Crystal & Space group & System & Method & Remark & Result & observed \\
\hline
CrTeI & Pmmn & - & r²SCAN+rVV10 & - & average volume per atom 30.1 Å³/atom & - \\
Co₃TeO₅ & I4/mmm & - & r²SCAN+U+rVV10 & - & average volume per atom 11.1 Å³/atom & - \\
Sc2Br3 & C2/m & - & r²SCAN+rVV10 & - & K0 20 GPa & - \\
ScCoPdIn & P4/nmm & double counting: fixed, bands: pbesol, kelvin: 300 & PBEsol+DMFT at 300 K with a fixed double counting & - & magnetic-ion character at the poorer band edge in DMFT, set to 0 if gapless or if a wide band determines the gap 0.00 % & - \\
YNbPd₂Se₅ & Cm & - & r²SCAN+rVV10 & - & average volume per atom 22.2 Å³/atom & - \\
PrCo₂As₂ & I4/mmm & compare: mixture & RPBE & 4f moments left out & maximum local magnetic moment (RPBE) 0.83 Bohr magnetons & - \\
Ti4MoOs3 & Im-3m & - & the RPA on formation and cohesion (on r²SCAN's orbitals) & - & cohesive energy in the random-phase approximation 6.87 eV atom⁻¹ & - \\
La2Mn2Ge2N & C2/m & - & r²SCAN & - & ρ_calc 6.61 g/cm^3; energy relative to competing phases -5 meV per atom; cohesive energy 4.75 eV atom⁻¹; electronic density of states at the Fermi level N(EF) 0.23 per eV per atom & - \\
Al₂Si & P3 & - & r²SCAN & - & formation energy per atom 0.08 eV atom⁻¹ & - \\
Ti₂VN₃ & Immm & - & r²SCAN & - & average volume per atom 9.3 Å³/atom & - \\
MgAl₂GeC₃ & Pnma & - & r²SCAN & - & computed smallest direct gap 2.21 eV & - \\
PAt3O4 & P21/m & - & r²SCAN+rVV10 & - & magnetic moment per atom 0.00 Bohr magnetons per atom & - \\
Cu5AlO3S & P-3m1 & - & r²SCAN+rVV10 & - & ρ_calc 5.59 g/cm^3; energy relative to competing phases 100 meV per atom; cohesive energy 4.68 eV atom⁻¹ & - \\
CuMgNi2O4 & C2/m & - & r²SCAN+U & not an altermagnet & spin polarisation of the current along its most favourable direction 0.00 %; largest altermagnetic band splitting 0.00 eV; average AM spin splitting 0.000 eV & - \\
ZrSnS3 & Pnma & - & an optimally tuned hybrid with spin-orbit coupling & - & computed band gap Eg 1.70 eV & band gap = 1.21 eV (powder, optical measurement) \\
Li₄BaTe₃ & R-3m & - & r²SCAN+rVV10 & - & average volume per atom 28.1 Å³/atom & - \\